Computed values

Zr2FeSi2 (C2/m, monoclinic) was studied in HSE06 hybrid DFT, where its K_0 equals 171 GPa.
Within PET-OMat-S (machine-learned potential), CuAu-ordered CuInS2 (P-4m2, tetragonal) is found to have a K_0 of 65 GPa. In experiments on CuInS2 (I-42d), the bulk modulus is 75 GPa.
Within PET-OMat-S (machine-learned potential), TiReFe4 (F-43m, cubic) is found to have a K_0 of 170 GPa.
Pd2CuSn (P4/mmm, tetragonal) was studied in HSE06 hybrid DFT, where its K_0 equals 148 GPa.
Within DFT (PBEsol), RbKZnTe (F-43m) is found to have a K_0 of 16 GPa.
Within SevenNet-l3i5 (machine-learned potential), MgNb2Pt9 (P4/mmm, tetragonal) is found to have a K_0 of 208 GPa.
Within MACE-MPA-0 (machine-learned potential), VPt2Al4 (R-3m) (remark: not the ground state) is found to have a K_0 of 156 GPa.
MgCd2Zn2O5 (I-4m2, tetragonal) was studied in DFT (PBEsol), where its K_0 equals 123 GPa.
Within DFT (PBEsol), Cd3HgS2Te2 (Pmm2, orthorhombic) is found to have a K_0 of 50 GPa.
Within SevenNet-0 (machine-learned potential), MgZr3Ir2NiIn2 (Amm2) is found to have a K_0 of 117 GPa.
Within SevenNet-l3i5 (machine-learned potential), Ni3GeS4 (Pmm2, orthorhombic) is found to have a K_0 of 90 GPa.
Within MACE-MPA-0 (machine-learned potential), LiNbS3 (R-3, rhombohedral) is found to have a K_0 of 31 GPa.
Within PET-OMat-S+D3(BJ) (machine-learned potential), Tl2TeS4 (C2/m) is found to have a K_0 of 19 GPa.
Within rev-vdW-DF2, HgCl2 (R-3m, rhombohedral) (on the lattice of CdCl2) is found to have a K_0 of 28 GPa.
UCo2Ge2 (P4/mmm) was studied in DFT (PBEsol), where its K_0 equals 161 GPa.
Within PET-OMat-S (machine-learned potential), Na2SnCl4 (Cmmm, orthorhombic) (on the lattice of Na2SnBr4) is found to have a K_0 of 7 GPa.